Simulation summary

With HSE06, we obtain for C4H15NO12Si5 in #4 a calculated minimum direct band gap of 7.34 eV and a calculated E_gap with SO coupling of 7.33 eV. With HSE06, we obtain for CaMoF5 in #14 a calculated minimum direct band gap of 4.04 eV. Calculations on Cu9O2(PO4)4(OH)2 in #2 with HSE06 yield a calculated minimum direct band gap of 3.68 eV. With HSE06, we obtain for spinel ZnCo2O4 a calculated minimum direct band gap of 4.03 eV and a calculated E_gap with SO coupling of 3.95 eV. In the lab, ZnCo2O4 (Fd-3m) shows a band gap of 1.3 eV (film, x-ray photoemission and absorption with optical spectroscopy). In the lab, ZnCo2O4 (Fd-3m) shows an optical gap of 2.26 eV (film, optical transmission).